Calculated properties

When HfMoO4 (P21) is calculated with DFT-LDA, the volume is 11 Å³ per atom. We ran vdW-DF-C09 on GeSnSTe (P4/mmm) and found that its E_f is -0.3 eV/atom. When Pt2Mo-type VNi2 (Immm) (-1% uniaxial strain along [100]) is calculated with PET-OMAD-S (machine-learned potential), the volume is 11 Å³ per atom. Measurements on unstrained VNi2 (Immm) find a volume of 11.57 Å³/atom (diffraction). When TiRuIr2O8 (Pmmm) (+1% biaxial strain in the (001) plane) is calculated with GGA-PBE, the longest Ru–X distance (X = first-shell neighbor) is 2.000 Å and the ε⊥ (normal to the (001) plane) is -0.501 %.